DFT results

Task: estimate the OFR2 result for LaScP2 (space group R-3m).
Answer: N(E) within ~0.2 eV of E_F 0.120 states/eV per atom

Task: estimate the r²SCAN result for a neutral Rb monovacancy (V_{Rb}) in Rb2KMnF6 (rubidium potassium manganese fluoride) (space group I4/m) (30-atom cell).
Answer: mean outward relaxation of the nearest neighbours around the defect 0.135 angstrom and largest atomic shift in the host crystal 0.288 angstrom

Task: estimate the MACE-MPA-0 (machine-learned potential) result for the (11-20) surface plane of IrCo3Ni intermetallic (space group R3m) (7.7 Å film).
Answer: γ_surf 2.36 J m⁻²

As measured, CuWO4 (P-1) has an ordered moment of 0.67 μB (for Cu).
Q: What does SOGGA give for triclinic CuWO4 (space group P-1) (remark: not the ground state)?
A: The largest atomic spin magnetic moment is 0.000 μB.

Task: estimate the r²SCAN result for Pd substituting for Ni in Rh3NiZn4 (space group P4/mmm) (1 in 4).
Answer: substitutional energy -0.64 eV

Q: What does r²SCAN give for a W substitutional on Sn (W_{Sn}) in stannite Ag2ZnSnS4 (1 in 4)?
A: The cell spin magnetic moment is 1.915 μB and the largest atomic spin magnetic moment is 1.033 μB.

Task: estimate the rVV10 result for a neutral H monovacancy (V_{H}) in BaP2O4H4 (space group Ccce) (44-atom cell, from the pure elements).
Answer: E_f 1.41 eV

In the lab, GaP (wurtzite, P63mc) shows a band gap of 2.13 eV (nanostructure, 4 K).
Q: What does TM give for wurtzite GaP (space group P63mc)?
A: The calculated largest E_g near the Fermi energy is 1.497 eV and the calculated energy of the lowest unoccupied state relative to the highest occupied state is 1.497 eV.

Q: What does GGA-PBEsol give for ZrIr intermetallic (space group Cmcm)?
A: The calculated band-gap energy is 0.00 eV.

Task: estimate the HSEsol result for the (110) surface plane of Ga2Al3O8 (gallium aluminum oxide) (space group C2/m) (14.5 Å film) (remark: doubtful: it includes the strain energy of another functional's geometry).
Answer: γ_surf 1.81 J m⁻²

Q: What does r²SCAN+D3(BJ)-ATM give for a neutral N vacancy (next to 2 Ge and 1 Si) in SnGe4SiN8 (space group I-4) (28-atom cell, from the pure elements)?
A: The E_f is 3.55 eV.

Task: estimate the r²SCAN result for HfSi2C3 (space group P3m1).
Answer: calculated largest E_g near the Fermi energy 1.222 eV and calculated energy of the lowest unoccupied state relative to the highest occupied state 1.222 eV

Q: What does r²SCAN give for the (11-20) surface plane of Pd2AsTe (space group P-6m2) (4.0 Å film) (remark: doubtful)?
A: The N(E) within ~0.2 eV of E_F is 0.710 states/eV per atom.

Q: What does HSE06 give for a (100) surface slab of Fr2SnI4 (francium tin iodide) (about 12 Å thick (on the ordered crystal's own axes), with Cl for the outermost I)?
A: The calculated E_g^dir is 2.199 eV.

Task: estimate the r²SCAN+SOC result for a Sn substitutional on Al (Sn_{Al}) in Ti4Al intermetallic (space group C2/c) (1 in 6) (remark: doubtful: the average over energy may be far from the value at the Fermi level itself, and can even change the other way).
Answer: N(E) within ~0.4 eV of E_F 1.180 states/eV per atom

Task: estimate the HSE06 result for SrHOI (space group Pnma).
Answer: mean atomic volume 22.6 Å^3/atom

Task: estimate the r²SCAN+SOC result for the (110) surface plane of YScInAl intermetallic (space group F-43m) (5.0 Å film).
Answer: γ_surf 1.05 J m⁻²

Task: estimate the r²SCAN+rVV10 result for CrCl2I (space group Cmcm) (remark: not the ground state).
Answer: mean atomic volume 28.4 Å^3/atom

Q: What does vdW-DF2 give for Na2UO3 (sodium uranium oxide) (space group C2/m)?
A: The largest atomic spin magnetic moment is 1.972 μB.

Task: estimate the HSE06 result for BaSr3S4 (barium strontium sulfide) (space group P63/mmc).
Answer: density ρ 3.804 g/cm3, average distance from each atom to its closest neighbor 3.070 angstrom, lattice parameter a 8.453 angstrom, unit-cell parameter c 7.456 angstrom, average distance from Ba to its 6 nearest neighbors 3.071 angstrom and average distance from Sr to its 6 nearest neighbors 3.071 angstrom

Q: What does GGA-PBEsol give for Ba3SrSe3Te (space group Immm)?
A: The longitudinal sound speed in the polycrystalline material is 3.700 km s⁻¹, the speed of sound (shear waves, polycrystal) is 2.116 km s⁻¹ and the elastic-constant Debye temperature T_D is 212.5 K.

Task: estimate the GGA-PBEsol result for the (100) surface plane of Fe4CoPdNi2 intermetallic (space group I4mm) (9.0 Å film).
Answer: N(E) within ~0.2 eV of E_F 0.949 states/eV per atom, spin polarisation of the electronic states near the Fermi level -59.49 % and largest atomic spin magnetic moment 2.966 μB

Q: What does GGA-PBEsol give for the (110) surface plane of Mg4Cu5Zn intermetallic (space group P4/mmm) (6.5 Å film)?
A: The work function φ is 4.11 eV.

Q: What does GGA-PBEsol give for monoclinic V6C5 (space group C2/m)?
A: The lowest q = 0 optical phonon frequency ν_opt (minus sign if imaginary) is 245.8 1/cm.